Computed values

Ba4Zr3SnO12 (P4/mmm), +1% biaxial strain in the (001) plane by r²SCAN (remark: without LO-TO splitting) -> highest optical phonon frequency at Γ 736 cm-1
YInN2 (P-4m2) by MACE-MPA-0+D3(BJ) (machine-learned potential) (remark: without LO-TO splitting) -> highest optical phonon frequency at Γ 561 cm-1
WS2, sheet, +1.5% biaxial strain in its plane by LDA (remark: without LO-TO splitting) -> highest optical phonon frequency at Γ 436 cm-1
K8GaNbO8 (C2/m) by SevenNet-l3i5 (machine-learned potential) (remark: without LO-TO splitting) -> highest optical phonon frequency at Γ 710 cm-1
wurtzite InN (P63mc), -1.5% biaxial strain in the (0001) plane by PET-OMat-S+D3(BJ) (machine-learned potential) (remark: without LO-TO splitting) -> highest optical phonon frequency at Γ 566 cm-1 [observed: InN (F-43m): highest zone-centre phonon 457 cm⁻¹ (film, Raman scattering)]
MoSSe, sheet by r²SCAN (remark: without LO-TO splitting) -> highest optical phonon frequency at Γ 379 cm-1
Al4Se3S (R3m) by PET-OMat-S+D3(BJ) (machine-learned potential) (remark: without LO-TO splitting) -> highest optical phonon frequency at Γ 462 cm-1
Sc2Cd3SnO8 (Cm) by SevenNet-0+D3(BJ) (machine-learned potential) (remark: without LO-TO splitting) -> highest optical phonon frequency at Γ 662 cm-1